DFT results

Task: estimate the PET-OMat-S (machine-learned potential) result for ordered In$_{0.5}$GaAl$_{0.5}$NAs (space group Pm, no. 6) (under 4 GPa pressure) (remark: without LO-TO splitting).
Answer: maximum zone-center phonon frequency (no LO-TO splitting) 565 cm-1

Q: What does SevenNet-0 (machine-learned potential) give for PbKCsF$_6$ (space group P3m1, no. 156) (remark: doubtful: the cell and its end members may not have kept one structure)?
A: The mixing energy relative to Cs$_2$PbF$_6$ and K$_2$PbF$_6$ in the P-3m1 structure is 10.42 meV atom⁻¹.

Q: What does HSE06 give for PtSrSb (space group P6$_3$/mmc, no. 194) (remark: doubtful: it includes the strain energy of another functional's geometry)?
A: The formation energy per atom is -1.07 eV atom⁻¹.

Task: estimate the GFN1-xTB (tight binding) result for ordered In$_{0.75}$Al$_{0.25}$P (space group R3m, no. 160).
Answer: volume per atom 25.1 Å^3/atom

Task: estimate the HSE06+BSE result for NaBSiS$_4$ (space group I-4, no. 82).
Answer: n$_{BSE}$(589 nm) 2.457

Q: What does r2SCAN give for HgCaO$_2$ (space group P6$_3$/mmc, no. 194)?
A: The reciprocal of the direction-averaged inverse hole effective mass is 1.223 mₑ.

Q: What does SCAN give for MgCdGe2As4 (space group I-4)?
A: The formation energy per atom is -0.23 eV atom⁻¹.

Task: estimate the r2SCAN result for ZnCsI$_3$ (space group Cmc2$_1$, no. 36) (under 1.5 GPa pressure).
Answer: lowest q = 0 optical phonon frequency ν$_{opt}$ (minus sign if imaginary) 23.53 cm-1, orientationally averaged electronic relative permittivity ε$_r$,∞ 3.806 and mean long-wavelength refractive index 1.951

Q: What does RPA@r2SCAN give for HgPbS2 (space group P-4m2) (remark: doubtful: the cell and its end members may not have kept one structure)?
A: The mixing energy relative to HgS and PbS in the F-43m structure is 28.16 meV atom⁻¹.

Task: estimate the MACE-MPA-0 (machine-learned potential) result for KLi4NBr2 (space group R-3m).
Answer: Voigt–Reuss–Hill shear modulus 19.69 GPa, aggregate Young's modulus Y (VRH) 48.91 GPa, elastic constant C$_{11}$ 52.79 GPa, elastic constant C$_{12}$ 24.23 GPa, elastic constant C$_{13}$ 14.94 GPa and elastic constant C$_{33}$ 70.72 GPa

Task: estimate the MACE-MPA-0 (machine-learned potential) result for Au$_2$Pt$_3$ (space group R-3m, no. 166) (+4.5% shear, axes [11-20] and [0001]).
Answer: strain energy 2.996 meV atom⁻¹ and shear stress σ$_s$ 1.295 GPa

Task: estimate the r2SCAN result for MoVSi$_4$ (space group C2/m, no. 12).
Answer: average DOS within approximately ±0.4 eV of the Fermi level 0.319 states/eV per atom

Task: estimate the HSE06 result for Hg$_6$CdSe$_5$Te$_2$ (space group R3m, no. 160).
Answer: formation energy per atom -0.34 eV atom⁻¹

In the lab, unstrained Mg2Si (antifluorite, Fm-3m) shows a band gap of 0.78 eV.
Q: What does WC give for antifluorite magnesium silicide (+2% [111] uniaxial strain, lateral dimensions fixed) (remark: doubtful: the gap is so narrow that the bands may be crossed or inverted)?
A: The calculated energy gap is 0.08 eV.

Task: estimate the HSE06 result for ordered Al$_{0.25}$Ga$_{0.75}$P$_{0.5}$Sb$_{0.5}$ (space group Pm, no. 6).
Answer: formation energy per atom -0.35 eV atom⁻¹

Task: estimate the mBEEF result for CuAl5 (space group Pmmm).
Answer: average DOS within approximately ±0.2 eV of the Fermi level 0.325 states/eV per atom

Task: estimate the r2SCAN result for PdLaBa$_2$O$_6$ (space group Fm-3m, no. 225).
Answer: volume per atom 15.7 Å^3/atom

Task: estimate the PET-OMat-S (machine-learned potential) result for VZrTi$_2$Ge$_2$ (space group P-4m2, no. 115) (-1.5% isotropic strain within the (001) plane) (remark: without LO-TO splitting).
Answer: maximum zone-center phonon frequency (no LO-TO splitting) 335 cm-1

Q: What does SCAN0 give for AlGa$_2$NP$_2$ (space group I-4m2, no. 119) (-3.6% isotropic strain within the (001) plane)?
A: The calculated E$_g$^dir is 2.056 eV.

Q: What does MS-B86bl give for Al2BiSe (space group R-3m)?
A: The average DOS within approximately ±0.2 eV of the Fermi level is 0.332 states/eV per atom.

Task: estimate the HSE06 result for MoTi$_3$ (space group Imma, no. 74).
Answer: average DOS within approximately ±0.4 eV of the Fermi level 0.739 states/eV per atom

Experiment gives BAs (F-43m) a highest zone-centre phonon of 697.7 cm⁻¹ (zinc blende, single crystal, Raman spectroscopy).
Task: estimate the r2SCAN result for cubic BAs (space group F-43m) (remark: without LO-TO splitting).
Answer: maximum zone-center phonon frequency (no LO-TO splitting) 699 cm-1

Q: What does r2SCAN give for PtMoTi$_2$ (space group Fm-3m, no. 225) (cell parameters taken from Hf$_2$MoPt) (remark: without LO-TO splitting)?
A: The maximum zone-center phonon frequency (no LO-TO splitting) is 201 cm-1.

Q: What does PBEsol give for Al$_7$N$_2$P$_4$As (space group R3m, no. 160)?
A: The compression modulus is 96 GPa.